{"formula": "orthorhombic ordered In0.25Al0.75P0.5Sb0.25As0.25", "sg": "Amm2, No. 38", "xc": "GGA-PBEsol", "calculated VBM–CBM gap [eV]": 0.0}
{"formula": "NaAg4I5", "sg": "I4/mmm", "xc": "r2SCAN+D3(BJ)-ATM", "calculated VBM–CBM gap [eV]": 1.4}
{"formula": "orthorhombic ZrNiGeSi", "sg": "Pmn21, No. 31", "xc": "HSE12s", "calculated VBM–CBM gap [eV]": 0.0}
{"formula": "orthorhombic boron nitride", "sg": "Fmm2, No. 42", "case": "+3.6% shear deformation between [001] and [010]", "xc": "HSE", "calculated VBM–CBM gap [eV]": 4.7, "expt.": "unstrained BN (hexagonal, P63/mmc): band gap = 6.4 eV (approximate)"}
{"formula": "tetragonal cadmium gallate", "sg": "P-42m, No. 111", "xc": "PBEsol+D3", "calculated VBM–CBM gap [eV]": 1.4, "expt.": "CdGa2O4 (Fd-3m): band gap = 3.5 eV (powder, diffuse reflectance)"}
{"formula": "trigonal CsCdTlCl6", "sg": "P312, No. 149", "case": "-1.5% equibiaxial strain in (0001)", "xc": "HSE", "calculated VBM–CBM gap [eV]": 3.5}
{"formula": "rhombohedral ordered Cs0.5K0.5Ga0.5In0.5Cl3", "sg": "R3, No. 146", "xc": "PBE0", "calculated VBM–CBM gap [eV]": 3.3}
{"formula": "BaPtAu4", "sg": "Cmmm", "xc": "HSE", "calculated VBM–CBM gap [eV]": 0.0}
{"formula": "orthorhombic HgZn2SeTe2", "sg": "Imm2, No. 44", "case": "uniaxial strain ∥ [010]: +1%, transverse dimensions constant", "xc": "GGA-PBEsol", "remark": "doubtful: the gap is so narrow that the bands may be crossed or inverted", "calculated VBM–CBM gap [eV]": 0.1}
{"formula": "ZrWN", "sg": "Imma", "xc": "BEEF-vdW", "calculated VBM–CBM gap [eV]": 0.0}
{"formula": "monoclinic CuHg2InTe4", "sg": "Cm, No. 8", "xc": "N12", "calculated VBM–CBM gap [eV]": 0.0}
{"formula": "tetragonal K2AgOI", "sg": "P4/mmm, No. 123", "case": "in the K2NaOI lattice", "xc": "HSE12s", "calculated VBM–CBM gap [eV]": 2.1}
{"formula": "triclinic CuHg2AlTeS3", "sg": "P1, No. 1", "xc": "BEEF-vdW", "calculated VBM–CBM gap [eV]": 0.2}
{"formula": "body-centered cubic vanadium", "case": "-1.5% uniaxial strain parallel to [111]", "xc": "GGA-PBEsol", "calculated VBM–CBM gap [eV]": 0.0, "expt.": "unstrained V (Im-3m): band gap = 0 eV (a metal, no gap)"}
{"formula": "trigonal dizirconium carbide", "sg": "P-3m1, No. 164", "case": "in the Nb2C lattice", "xc": "revTPSS", "calculated VBM–CBM gap [eV]": 0.0}
{"formula": "hexagonal YHBr2", "sg": "P63/mmc, No. 194", "xc": "evGW0@PBEsol", "calculated VBM–CBM gap [eV]": 5.5}
{"formula": "rhombohedral RbNa2P", "sg": "R-3m, No. 166", "case": "in the RbNa2As lattice", "xc": "HSE", "calculated VBM–CBM gap [eV]": 0.7}
{"formula": "orthorhombic TiIrPtAu", "sg": "Pmmm, No. 47", "xc": "DFT-LDA", "calculated VBM–CBM gap [eV]": 0.0}
{"formula": "orthorhombic WMoIrNi", "sg": "Pmmm, No. 47", "xc": "r²SCAN", "calculated VBM–CBM gap [eV]": 0.0}
{"formula": "trigonal Ba3Mg2Cu2P4", "sg": "P-3m1, No. 164", "xc": "HSE", "calculated VBM–CBM gap [eV]": 0.8}
{"formula": "tetragonal Y2Si", "sg": "I4/mcm, No. 140", "xc": "r2SCAN+rVV10+SOC", "calculated VBM–CBM gap [eV]": 0.0}
{"formula": "monoclinic HfH2Se2", "sg": "C2/m, No. 12", "xc": "evGW0@r2SCAN", "calculated VBM–CBM gap [eV]": 1.8}
{"formula": "trigonal YLaAl2Si2", "sg": "P-3m1, No. 164", "case": "in the CaLaAl2Si2 lattice", "xc": "LDA (VWN)", "calculated VBM–CBM gap [eV]": 0.0}
{"formula": "orthorhombic SrMgInAl2", "sg": "Imm2, No. 44", "xc": "GGA-PBEsol", "calculated VBM–CBM gap [eV]": 0.0}
{"formula": "tetragonal MgScAuPt", "sg": "P4mm, No. 99", "case": "in the MgScIrPt lattice", "xc": "HSE", "calculated VBM–CBM gap [eV]": 0.0}
{"formula": "orthorhombic ordered Sc0.75Ga0.25N", "sg": "Pmmn, No. 59", "xc": "r2SCANh", "calculated VBM–CBM gap [eV]": 1.5}
{"formula": "tetragonal Cs2PoBrCl5", "sg": "I4mm, No. 107", "xc": "HSE", "calculated VBM–CBM gap [eV]": 3.9}
{"formula": "ZrSi2-type hafnium digermanide", "case": "+1.5% equibiaxial strain in (001)", "xc": "DFT-LDA", "calculated VBM–CBM gap [eV]": 0.0, "expt.": "unstrained HfGe2 (Cmcm): band gap = 0 eV (a metal, no gap)"}
{"formula": "CdMg2SeTe2", "sg": "I-4m2", "xc": "r²SCAN", "calculated VBM–CBM gap [eV]": 2.0}
{"formula": "Sr4GeTe5", "sg": "I4/mmm", "case": "on the lattice of Sr4SnTe5", "xc": "GW (G0W0@HSE06)", "calculated VBM–CBM gap [eV]": 1.7}
{"formula": "orthorhombic CdAlInO4", "sg": "Imma, No. 74", "xc": "r²SCAN", "calculated VBM–CBM gap [eV]": 2.1}
{"formula": "orthorhombic silicon carbide", "sg": "Pmm2, No. 25", "xc": "HSE", "calculated VBM–CBM gap [eV]": 1.3, "expt.": "SiC (phase not stated): band gap = 3.23 eV (one of several polytypes)"}